Simulation summary

crystal; symmetry; case; measured; functional; remark; result
Co₆Pd; R3̄m; -; -; PBEsol; -; "D(E) averaged from about 0.2 eV below to about 0.2 eV above EF 1.010 states/eV per atom; spin polarisation near the Fermi level -67.93 %; polycrystalline shear modulus in the Voigt-Reuss-Hill approximation 110.7 GPa; modulus of elasticity (Hill average) 286.6 GPa; C11 416.7 GPa; C12 155.4 GPa"
Ca₂PdNi₃As₄; P4̄m2; V_Ni⁰ (4-fold site), 30-atom cell, from the pure elements; -; PBEsol; -; E_form 0.67 eV
FeNi₂(110) surface; I4/mmm; 5.2 Å film; -; PBEsol; -; "average distance from each atom to its closest neighbor 2.430 angstrom; film thickness measured between the outermost atomic centers 3.520 angstrom; separation of the closest pair of atoms 2.420 angstrom"
ScBi₃S₆(010) surface; P2₁/m; 7.7 Å film; -; HSE06; -; calculated minimum vertical band gap 2.039 eV
B27 TiSi; -; Cd_Si, 1 in 16; -; r2SCAN+SOC; -; D(E) averaged from about 0.4 eV below to about 0.4 eV above EF 0.446 states/eV per atom
USbBi; P4/nmm; -; -; PBEsol+SOC; -; net magnetization 0.51 μ_B/atom
Ca₂Mg₅Y(100) surface; I4/mmm; 10.7 Å film; -; HSE06; -; D(E) averaged from about 0.2 eV below to about 0.2 eV above EF 0.573 states/eV per atom
TaP; I4₁md; -; band gap 0 eV (metallic, no gap); B3PW91; doubtful; "calculated largest energy gap near the Fermi level 0.266 eV; calculated HOMO-LUMO energy gap ΔEHL 0.266 eV"